DFT results

## La5YSc4Al5SiO23N (C2)
HSE06 results
volume: 12.6 Å³/atom

## rubidium dysprosium copper sulfide (RbDy2CuS4) (Cmcm, orthorhombic)
r2SCAN+rVV10 results
shear modulus: 36 GPa
Young's modulus: 91 GPa

## GaCuSi2O6(010) surface (C2/c, monoclinic)
r2SCAN results
surface energy: 1.23 J/m2

## MgGeV2O8(112) surface (C2/m, monoclinic)
r2SCAN results
surface energy: 0.64 J/m2

## zirconium osmium tungsten oxide (Zr8OsW15O64) (R3, rhombohedral)
r2SCAN results
formation energy: -2.58 eV/atom

## silver molybdenum oxide (Ag4MoO5) (I-4, tetragonal)
r2SCAN+U results
volume: 16.7 Å³/atom

## Zr4SiC3 (P63/mmc)
r2SCAN results
shear modulus: 134 GPa
Young's modulus: 323 GPa

## AlZn3AsSe3 (C2221, orthorhombic)
r2SCAN results
net magnetic moment: 0.00 μB/atom

## RhSbTe(101) surface (Pnma, orthorhombic)
r2SCAN results
surface energy: 0.74 J/m2

## copper vanadium oxide (CuVO3) (Pna21, orthorhombic)
r2SCAN+U results
net magnetic moment: 0.00 μB/atom

## ordered Ga0.125Al0.875N (Cm, monoclinic)
HSE06 results
calculated band gap: 5.24 eV

## In5O6HCl4 (P21/m, monoclinic)
G0W0 from r2SCAN results
calculated band gap by G0W0: 3.74 eV

## Rb3SbTe4 (I-43m, cubic)
r2SCAN+rVV10 results
formation energy: -0.81 eV/atom

## iron cobalt phosphide (FeCoP2) (P21/m, monoclinic), (011) face, no spin
r2SCAN results
surface energy: 1.59 J/m2

## PbSnP4N8 (Pc)
r2SCAN+rVV10 results
calculated band gap: 3.14 eV

## covellite CuS (P63/mmc), (21-30) surface
r2SCAN results
work function: 5.35 eV

## sodium tungsten sulfide (NaWS4) (P1, triclinic)
r2SCAN+rVV10 results
shear modulus: 18 GPa
Young's modulus: 45 GPa

## Ga11AlO18 (P3)
r2SCAN results
density: 6.27 g/cm³
energy above competing phases: 19 meV/atom
cohesive energy: 5.03 eV/atom

## beta-Ga2O3 (C2/m)
r2SCAN results
density: 5.93 g/cm³
cohesive energy: 4.93 eV/atom
lab value: density = 5.9 g/cm³ (β), cohesive energy = 4.94 eV per atom (heats of formation)

## ordered AlSb0.5As0.5 (P63mc, hexagonal)
G0W0 from r2SCAN (with r2SCAN's spin-orbit coupling added) results
calculated least direct gap by G0W0 with spin-orbit coupling: 1.20 eV
calculated excess of the least direct gap over the band gap by G0W0 with spin-orbit coupling: 0.00 eV

## Bi2TeO6 (P212121, orthorhombic)
r2SCAN results
density: 7.83 g/cm³
energy above competing phases: -21 meV/atom
cohesive energy: 3.91 eV/atom

## Ba4GeO (I4mm, tetragonal)
r2SCAN results
volume: 39.7 Å³/atom

## PtTiS4 (P4122)
r2SCAN+rVV10 results
volume: 19.4 Å³/atom

## monoclinic TlS (C2/c, monoclinic)
r2SCAN+rVV10 results
volume: 27.2 Å³/atom
lab value: TlS (I4/mcm): volume = 25.76 Å³/atom (diffraction)

## Ga7AlO12 (R-3), (10-11) surface
r2SCAN+rVV10 results
surface energy: 1.79 J/m2

## manganese aluminum arsenide (MnAl3As4) (P-43m, cubic)
r2SCAN results
density: 3.92 g/cm³
energy above competing phases: 116 meV/atom
cohesive energy: 3.65 eV/atom
states at Fermi level: 0.33 per eV per atom

## Pd6Au3In intermetallic (R-3m, rhombohedral), (0001) face
r2SCAN results
surface energy: 1.09 J/m2

## Mg2Pd2In intermetallic (P4/mbm, tetragonal), (201) face
RPBE results
remark: on (201), nearest to Pd
energy of CH4's fragments side by side in RPBE: 1.25 eV

## hafnium niobium sulfide (HfNb3S2) (P4mm, tetragonal)
r2SCAN+rVV10 results
net magnetic moment: 0.00 μB/atom

## lead lanthanum oxide (Pb2La2O7) (Fd-3m, cubic)
r2SCAN results
volume: 15.2 Å³/atom

## scandium zirconium nitride (ScZr3N5) (Cm, monoclinic)
r2SCAN results
volume: 13.1 Å³/atom

## barium phosphide (Ba5P3) (R-3m, rhombohedral), no spin
r2SCAN+rVV10 results
density: 3.53 g/cm³
cohesive energy: 3.75 eV/atom
states at Fermi level: 0.72 per eV per atom